Simulation summary

rhombohedral palladium tin fluoride PdSnF6 (space group #166)
functional: PET-MAD-S 1.6 (machine-learned potential)
V/N: 13 Å³/atom

tetragonal lithium ytterbium telluride LiYbTe2 (space group #123)
functional: PET-OMat-S (machine-learned potential)
total energy with respect to the R-3m-ordered phase: 86.56 meV per atom

K2TlPO4 (space group Imm2), -1.5% biaxial strain in the (001) plane
functional: r²SCAN
strain energy per atom: 2.506 meV per atom
average in-plane normal stress (+ tensile, − compressive): -1.321 GPa

cubic Ir3Cd7 intermetallic (space group #229), -1.5% biaxial strain parallel to (111)
functional: LDA
DOS near EF (about ±0.4 eV): 0.493 states/eV per atom

Cu2MnZrS4 (space group Fmm2)
functional: mBEEF
largest on-site spin moment: 4.252 Bohr magnetons

Y2CN2O2 (space group P63/mmc)
functional: MACE-MPA-0 (machine-learned potential)
B0: 120 GPa

Zr3VSb2As2 (space group P-6m2)
functional: GGA-PBEsol
magnetization M: 0.1 μB/atom

tetragonal barium nickel oxide Ba3Ni2O6 (space group #139), -0.8% biaxial strain parallel to (100)
functional: r²SCAN
V/N: 15 Å³/atom

Ni7AgIn4 (space group Imm2), at 10 GPa
functional: r²SCAN
V/N: 14 Å³/atom

tetragonal Mg4ZrAg5 intermetallic (space group #123), +0.5% biaxial strain parallel to (110)
functional: r²SCAN+rVV10
DOS near EF (about ±0.2 eV): 0.460 states/eV per atom

rhombohedral iron indium fluoride FeInF6 (space group #166)
functional: SevenNet-l3i5 (machine-learned potential)
remark: not the ground state
V/N: 12 Å³/atom

orthorhombic Nb4Au intermetallic (space group #69), +1.2% uniaxial deformation along [001]
functional: PET-OMAD-S (machine-learned potential)
strain energy per atom: 0.863 meV per atom
σ (uniaxial, tension positive): 1.333 GPa

monoclinic lithium scandium niobium oxide LiSc2NbO6 (space group #14)
functional: SevenNet-0 (machine-learned potential)
V/N: 11 Å³/atom

triclinic C50H60N4S2 (space group #2)
functional: r²SCAN+D3(BJ)
lattice parameter along the a axis: 7.055 Å
unit-cell parameter b: 7.568 Å
lattice constant c: 20.64 Å
calculated density: 1.239 g/cm^3
⟨dNN⟩: 1.139 Å
minimum first-shell distance around N: 1.157 Å
expt.: a = 7.207, b = 7.742, c = 21.258 Å (293 K, X-ray diffraction, on the paper's own axes)

rhombohedral C5As4 (space group #161)
functional: rev-vdW-DF2
calculated direct band gap: 1.578 eV

Sn4SeS3 (space group Pm), -1.2% biaxial strain in the (010) plane
functional: HSE06
V/N: 25 Å³/atom